## orthorhombic BiMoN$_{3}$ (Cmcm)
HSE06 results
remark: without LO-TO splitting
highest zone-center phonon: 935 cm-1

## cubic O$_{3}$Re, +1% uniaxial strain parallel to [111]
GGA-PBEsol results
resistivity at 300 K: 5.2 μΩ cm
experiment: unstrained O3Re (Pm-3m): resistivity 6.95 μΩ cm (300 K)

## orthorhombic CN$_{2}$NbV$_{2}$ (Amm2)
LDA results
density of states within about 0.2 eV of the Fermi level: 0.586 states/eV per atom

## As2SiO5 (Cmc21)
GGA-PBEsol results
static dielectric constant: 9.4

## trigonal CTiV (P$\bar{3}$m1), superlattice period 2 + 2
GGA-PBEsol results
volume: 11.6 Å³/atom

## tetragonal AlGa$_{2}$In (P4/mmm)
HSE06 results
remark: doubtful: it relaxed to a cell whose proportions differ from the given one's by over 8%
formation energy: 0.12 eV/atom

## Ge2S3Te (P3m1)
HSE06 results
density of states within about 0.2 eV of the Fermi level: 0.284 states/eV per atom

## tetragonal Ga$_{2}$Te$_{3}$ (I4$_{1}$md)
GAM results
remark: doubtful: it includes the strain energy of another functional's geometry
formation energy: -0.29 eV/atom
experiment: Ga2Te3 (α, F-43m): formation enthalpy -239 kJ/mol